ordered W$_{0.25}$Mo$_{0.75}$S$_{2}$ in P6$_{3}$/mmc / PBE+D3(BJ) / density 5.822 g/cm³ / mean distance to the nearest neighbour 2.399 Å / lattice constant a 6.300 Å / lattice constant c 12.08 Å
hcp copper / GGA-PBE / density 8.787 g/cm³ / mean distance to the nearest neighbour 2.570 Å / lattice constant a 2.571 Å / lattice constant c 4.195 Å / shortest distance from Cu to another atom 2.570 Å [experiment: Cu (fcc, Fm-3m): density = 8.93 g/cm³]
InBPAs in Pmm2 / GGA-PBE / density 4.954 g/cm³ / mean distance to the nearest neighbour 2.223 Å / lattice constant a 3.625 Å / lattice constant b 3.739 Å / lattice constant c 5.725 Å / mean distance from the B site to its 4 nearest neighbours 2.138 Å
spinel GeFe$_{2}$O$_{4}$, (001)-layered antiferromagnetic order / GGA-PBEsol / density 5.649 g/cm³ / mean distance to the nearest neighbour 1.876 Å [experiment: GeFe2O4 (spinel, Fd-3m): density = 5.51 g/cm³ (calculated from cell)]
titanium dioxide in P6$_{2}$22 / GGA-PBEsol / density 2.243 g/cm³ / mean distance to the nearest neighbour 1.808 Å / lattice constant a 5.713 Å / lattice constant c 6.275 Å / mean distance from the Ti site to its 4 nearest neighbours 1.808 Å [experiment: TiO2 (tetragonal): density = 4.25 g/cm³ (theoretical (fully dense))]
silver indium oxide in R$\bar{3}$m / GGA-PBE / density 7.643 g/cm³ / mean distance to the nearest neighbour 2.321 Å / lattice constant a 3.292 Å / lattice constant c 17.69 Å / mean distance from the Ag site to its 6 nearest neighbours 2.613 Å [experiment: a = 3.276, c = 18.875 Å (3-layer polytype, powder X-ray diffraction)]
PtCo3SiGe3 in Pm / GGA-PBE / density 9.297 g/cm³ / mean distance to the nearest neighbour 2.357 Å / lattice constant a 5.376 Å / lattice constant b 3.354 Å / lattice constant c 6.122 Å / β of the conventional cell 90.73 °
Al3NP2 in P3m1 / GGA-PBEsol / density 2.579 g/cm³ / mean distance to the nearest neighbour 2.131 Å / lattice constant a 3.605 Å / lattice constant c 8.978 Å / mean distance from the Al site to its first shell of neighbours 2.206 Å